{"compound": "Au3SeCl", "space_group": "#160", "method": "HSE06 hybrid DFT", "theoretical Eg [eV]": 2.71}
{"compound": "Zr3N3ICl3", "space_group": "#12", "method": "HSE06 hybrid DFT", "theoretical Eg [eV]": 1.68}
{"compound": "AuCd2", "space_group": "#225", "method": "r2SCAN meta-GGA", "theoretical Eg [eV]": 0.00}
{"compound": "SeI2", "space_group": "P42/mnm", "method": "HSE06 hybrid DFT", "theoretical Eg [eV]": 1.47}
{"compound": "MgSiF6", "space_group": "#148", "method": "HSE06 hybrid DFT", "theoretical Eg [eV]": 10.42}
{"compound": "RaBaHf2O6", "space_group": "#225", "method": "DD-r2SCANH with spin-orbit coupling", "theoretical Eg [eV]": 6.03}
{"compound": "Pb2CdF6", "space_group": "P-3m1", "method": "PBE0", "theoretical Eg [eV]": 5.76}
{"compound": "CsNiCl3", "space_group": "#194", "method": "r2SCAN+U+rVV10", "theoretical Eg [eV]": 3.41, "lab value": "optical gap 3.51 eV (powder, diffuse reflectance)"}
{"compound": "Sb3O2ClF4", "space_group": "#2", "method": "r2SCAN+rVV10", "theoretical Eg [eV]": 4.11}
{"compound": "SnCl2", "space_group": "#38", "method": "optB86b-vdW", "theoretical Eg [eV]": 2.72, "lab value": "SnCl2 (Pnma): band gap 3.9 eV"}
{"compound": "RaSr2Br6", "space_group": "#164", "method": "HSE06 hybrid DFT", "theoretical Eg [eV]": 5.30}
{"compound": "Na2Co5O10", "space_group": "P-1", "method": "r2SCAN+U", "theoretical Eg [eV]": 1.45}
{"compound": "LiLa2OsO6", "space_group": "C2/m", "method": "HSE06 hybrid DFT", "theoretical Eg [eV]": 2.46}
{"compound": "rhombohedral Bi", "space_group": "R-3m", "method": "DFT (PBE)", "theoretical Eg [eV]": 0.00, "lab value": "smallest direct gap 0.01 eV (semimetal, gap at L point, approximate)"}
{"compound": "LaNi4P3", "space_group": "#123", "method": "r2SCAN meta-GGA", "theoretical Eg [eV]": 0.00}
{"compound": "Li2Zr3Ge3", "space_group": "#193", "system": "no spin", "method": "r2SCAN meta-GGA", "theoretical Eg [eV]": 0.00}
{"compound": "Mg4Ni2TiO8", "space_group": "#139", "method": "HSE06 hybrid DFT", "theoretical Eg [eV]": 4.84}
{"compound": "K2Pb2Se3", "space_group": "#15", "method": "HSE06 hybrid DFT", "theoretical Eg [eV]": 1.98}
{"compound": "CsTl2TaS4", "space_group": "#112", "method": "HSE06 hybrid DFT", "theoretical Eg [eV]": 3.21}
{"compound": "Y2Ni3Ir", "space_group": "#166", "method": "r2SCAN meta-GGA", "theoretical Eg [eV]": 0.00}
{"compound": "ZrBrCl", "space_group": "#11", "system": "start: r²SCAN", "method": "GW (G0W0 from r2SCAN)", "theoretical Eg [eV]": 0.93}
{"compound": "Sb2(HPO3)3", "space_group": "#2", "method": "HSE06 hybrid DFT", "theoretical Eg [eV]": 5.06}
{"compound": "Na3Co2O5", "space_group": "#11", "method": "r2SCAN+U", "theoretical Eg [eV]": 0.98}
{"compound": "body-centered cubic Na", "method": "r2SCAN meta-GGA", "theoretical Eg [eV]": 0.00, "lab value": "band gap 0 eV (bcc, a metal, no gap)"}